Simulation summary

vdW-DF3-opt2 gives minium (trilead tetraoxide) an average volume per atom of 18.9 Å3/atom. When it is measured, the volume is 18.20 Å³/atom (293 K, diffraction). vdW-DF3-opt2 predicts that Ti5Ge3 (P63/mcm) has an average volume per atom of 15.9 Å3/atom. As measured, Ti5Ge3 (P63/mcm) has a volume of 16.06 Å³/atom (diffraction). HSEsol gives trirutile zinc tantalate an average volume per atom of 11.2 Å3/atom. As measured, ZnTa2O6 (Pbcn) has a volume of 11.32 Å³/atom (diffraction). r2SCAN+rVV10 gives aluminium triiodide (P21/c) an average volume per atom of 40.9 Å3/atom. When it is measured, the volume is 41.17 Å³/atom (diffraction).